When Co6Zn2CdSi3 in Cmmm is calculated with HISS, the theoretical band gap is 0.00 eV.

We ran r²SCAN on FePdNi in P-6m2 and found that its total magnetic moment per atom is 1.34 μ_B/atom.

We ran SevenNet-0 (machine-learned potential) on Cd5S3Se2 in No. 8 and found that its ΔHf is -0.63 eV/atom.

Measurements on unstrained KMnF3 (Pm-3m) find a volume of 14.66 Å³/atom (190 K, diffraction). We ran GGA-PBEsol on tetragonal perovskite KMnF3 in No. 140 (uniaxial [001] strain of +1.5%) (remark: not the ground state) and found that its cell volume per atom is 14.5 Å³/atom.

When Sc10Sb3As5Te2 in No. 38 is calculated with r²SCAN, the density ρ is 5.185 g/cc, the mean nearest-neighbor separation is 2.734 Å, the lattice parameter a is 5.705 Å, the unit-cell edge length b is 5.705 Å, the cell length c is 28.42 Å and the mean distance between the arsenic site and the 6 closest atoms is 2.805 Å.

We ran r²SCAN on HfAu2 in No. 139 and found that its minimum optical phonon frequency ω_min at the Γ point (imaginary modes negative) is 93.28 cm⁻¹.

When PbSnMgTe3 in C2 is calculated with MACE-MPA-0 (machine-learned potential), the cell volume per atom is 31.8 Å³/atom.

When La2FeCuGe2 in P-6m2 is calculated with GGA-PBEsol, the cell volume per atom is 21.0 Å³/atom.